At the PET-MAD-S 1.6 (machine-learned potential) level, tetragonal InGa2B2N5 (I-4m2) shows a cell volume per atom of 10 Å³/atom.
According to MACE-MPA-0 (machine-learned potential), Nb2Mo2Ge3Si5 (Amm2) has a heat of formation of -0.4 eV atom⁻¹.
At the PBEsol level, tetragonal HfSi4C3Ge2 (I-4m2) shows a density of 5.257 g/cc, an average nearest-neighbor distance ⟨dNN⟩ of 2.036 angstrom, a unit-cell edge length a of 3.386 angstrom, a unit-cell parameter c of 26.01 angstrom and an average distance from the Hf site to its 4 nearest neighbors of 2.152 angstrom.
According to r2SCAN, orthorhombic Zr3HfO8 (Pmm2) (uniaxial [001] strain of +2%) has a calculated Eg^dir of 4.821 eV.
According to AM05, half-Heusler NiMnSb (F-43m) has a D(E) averaged from about 0.2 eV below to about 0.2 eV above EF of 0.247 states/eV per atom, a ⟨vF⟩ of 8.118 10⁵ m/s, a spin polarization near the Fermi level of 93.15 % and a largest atomic spin magnetic moment of 3.583 μ_B. In experiments on it, the ordered moment is 3.85 μB (for Mn, XMCD sum rules).
At the PBE level, RuCoPdSi6 (Imm2) shows a D(E) averaged from about 0.2 eV below to about 0.2 eV above EF of 0.228 states/eV per atom.
At the HSE06@PBE level, LaYAl2O6 (I-42m) (at 16 GPa) shows a calculated Eg^dir of 5.491 eV.
At the PBEsol level, tetragonal TaTiRu3Co3 (P4mm) (biaxial ε∥ = -3%, (001) plane) shows a cell volume per atom of 12 Å³/atom.